[r2SCAN+D3] melilite-type strontium magnesium disilicate: ΔEf = -3.29 eV atom⁻¹ [experiment: formation enthalpy -921.74 kcal/mol (298 K)]
[r2SCAN+D3] double perovskite Cs2NaFeCl6 (Fm-3m): ΔEf = -1.91 eV atom⁻¹
[MS2] Ag5IO6 (R-3c): ΔEf = -0.17 eV atom⁻¹
[r2SCAN+rVV10, corrected for spin-orbit coupling] β-Bi2Mo2O9: ΔEf = -1.81 eV atom⁻¹
[r2SCAN+D3] h-holmium manganite: ΔEf = -3.11 eV atom⁻¹
[r2SCAN+D4] Zr2Co (I4/mcm): ΔEf = -0.16 eV atom⁻¹ [experiment: formation enthalpy -79.19 kJ/mol (298 K, direct synthesis calorimetry)]
[vdW-DF3-opt2] orthorhombic tetraindium tritelluride (In4Te3) (Pnnm): ΔEf = -0.27 eV atom⁻¹ [experiment: formation enthalpy -235.5 kJ/mol (powder, 298.15 K, bomb calorimetry of the reaction with Te to InTe)]
[r2SCAN+D3] hexagonal iridium trisilicide (IrSi3) (P6_3mc): ΔEf = 0.07 eV atom⁻¹
[PBE0] YGa2 (P6/mmm): ΔEf = -0.75 eV atom⁻¹ [experiment: formation enthalpy -204.3 kJ/mol (powder, high-temperature direct synthesis calorimetry)]
[LDA] monoclinic Cu2GeS3 (Cc): ΔEf = -0.39 eV atom⁻¹ [experiment: formation enthalpy -213.7 kJ/mol (298 K, EMF)]
[HSE06] Be4Si2O7(OH)2 (Cmc21): ΔEf = -2.58 eV atom⁻¹
[rVV10] orthorhombic CuLa3O2S3 (Pnma): ΔEf = -2.54 eV atom⁻¹
[LDA] tetragonal BaNd2O5Zn (I4/mcm): ΔEf = -3.09 eV atom⁻¹
[PBEsol] Ca2AlTaO6 (P21/c): ΔEf = -3.16 eV atom⁻¹
[r2SCAN+D3] monoclinic CaCuO7P2 (P2_1/c): ΔEf = -2.44 eV atom⁻¹
[PBE0] orthoferrite ytterbium ferrite (Pnma): ΔEf = -2.60 eV atom⁻¹
[vdW-DF2] rock salt barium telluride (Fm-3m): ΔEf = -1.93 eV atom⁻¹ [experiment: formation enthalpy -266 kJ/mol (NaCl type (B1), 298 K)]
[B3LYP] cubic Rh2Sm (Fd-3m): ΔEf = -0.90 eV atom⁻¹ [experiment: formation enthalpy -197 kJ/mol (by direct synthesis calorimetry)]
[RPBE] cryolite-type potassium hexafluoroyttrate (P2_1/c): ΔEf = -3.27 eV atom⁻¹
[rVV10] delta-titanium nitride: ΔEf = -1.77 eV atom⁻¹ [experiment: formation enthalpy -332.2 kJ/mol (rock-salt, 298 K)]
[vdW-DF2] tetragonal zirconium germanate (ZrGeO4) (I4_1/a): ΔEf = -2.73 eV atom⁻¹
[r2SCAN, corrected for spin-orbit coupling] RbOs2O6 (Fd-3m): ΔEf = -1.35 eV atom⁻¹
[SCAN] Y2C electride (R-3m): ΔEf = -0.41 eV atom⁻¹
[PBE] AuCu3-type LuPt3: ΔEf = -1.02 eV atom⁻¹
[BEEF-vdW, with its ensemble's spread] cubic aluminum antimonide (AlSb) (F-43m): ΔEf = -0.17 eV atom⁻¹ [experiment: formation enthalpy -50.2 kJ/mol (zincblende, 300 K)]
[r2SCAN, corrected for spin-orbit coupling] indium antimonide-I: ΔEf = -0.25 eV atom⁻¹ [experiment: formation enthalpy -30.5 kJ/mol, or -0.158 eV/atom (zincblende, 300 K)]
[r2SCANh] SrSn2Se4 (Fdd2) (remark: it relaxed far from the starting structure): ΔEf = -0.98 eV atom⁻¹
[BLYP] tetragonal AgHf (P4/nmm): ΔEf = -0.11 eV atom⁻¹
[HSE06+D3] tetragonal Ba3ClInS4 (I4/mcm): ΔEf = -2.12 eV atom⁻¹
[r2SCAN-L] zinc blende aluminum phosphide: ΔEf = -0.74 eV atom⁻¹ [experiment: formation enthalpy -166.5 kJ/mol (single crystal, 298 K)]
[HSE06+D3] BeAl2O4 (Pnma): ΔEf = -3.15 eV atom⁻¹ [experiment: formation enthalpy -549.8 kcal/mol, or -3.406 eV/atom (chrysoberyl)]
[revPBE+D3] AlB2-type zirconium diboride (P6/mmm): ΔEf = -1.15 eV atom⁻¹ [experiment: formation enthalpy -73.8 kcal/mol (298 K)]